Calculated properties

At the DFT (r2SCAN) level, a (0001) slab of rhombohedral ScAlCO (No. 166) (terminated by half a layer of Sc, with O beneath, from the bulk band edges) shows an ionization energy of 2.53 eV.

According to hybrid DFT (HSE06), a (001) slab of monoclinic La2Te4O11 (No. 15) (terminated by half a layer of O, with Te beneath, from the bulk band edges) has an ionization energy of 6.27 eV.

At the hybrid DFT (HSE06) level, a (110) slab of ceria (CeO2) (No. 225) (terminated by half a layer of CeO2, with CeO2 beneath, from the bulk band edges) shows an ionization energy of 6.55 eV. As measured, CeO2 (Fm-3m) has an ionisation energy of 8.1 eV (film, (100) face, photoelectron spectroscopy).

At the r2SCAN+rVV10 level, a (001) slab of triclinic C2H7GdO8S (No. 2) (H-terminated, with H beneath, from the bulk band edges) shows an ionization energy of 7.02 eV.

According to hybrid DFT (HSE06), the (111) surface of CrMoO4 (Cmm2) (ending in half a plane of Cr over O and MoO, from the bulk band edges) has an ionization energy of 6.92 eV.

According to hybrid DFT (HSE06), a (001) slab of monoclinic BaSc4Si5O17 (No. 11) (terminated by 2 O, with Ba (out of BaO2), 2 O, 2 Si, Sc2O2, 2 O, 2 O (out of BaO2) and Si beneath, from the bulk band edges) has an ionization energy of 8.21 eV.

At the hybrid DFT (HSE06) level, the (20-1) surface of NiCr2S4 (C2/m) (ending in S over Cr, from the bulk band edges) shows an ionization energy of 6.26 eV.

At the DFT (r2SCAN) level, a (100) slab of monoclinic Ba2V3O9 (No. 4) (terminated by O (out of 3 O), with 2 O (out of 3 O) and V beneath, from the bulk band edges) shows an ionization energy of 6.44 eV.

At the DFT (r2SCAN) level, a (110) slab of monoclinic La2O(CN2)2 (No. 15) (N-terminated, with C beneath, from the bulk band edges) shows an ionization energy of 5.94 eV.

At the hybrid DFT (HSE06) level, a (101) slab of tetragonal Al2GeSe (No. 122) (terminated by half a layer of Al, with Ge beneath, from the bulk band edges) shows an ionization energy of 5.32 eV.

At the r2SCAN+U+rVV10 level, a (21-30) slab of hexagonal RbNiBr3 (No. 194) (terminated by half a layer of Ni, with 2 Br beneath, from the bulk band edges) shows an ionization energy of 6.45 eV.

According to hybrid DFT (HSE06), the (001) surface of Tl3PS4 (Pnma) (ending in Tl over S, 2 S (out of PS2), P (out of PS2) and 2 Tl, from the bulk band edges) has an ionization energy of 5.75 eV.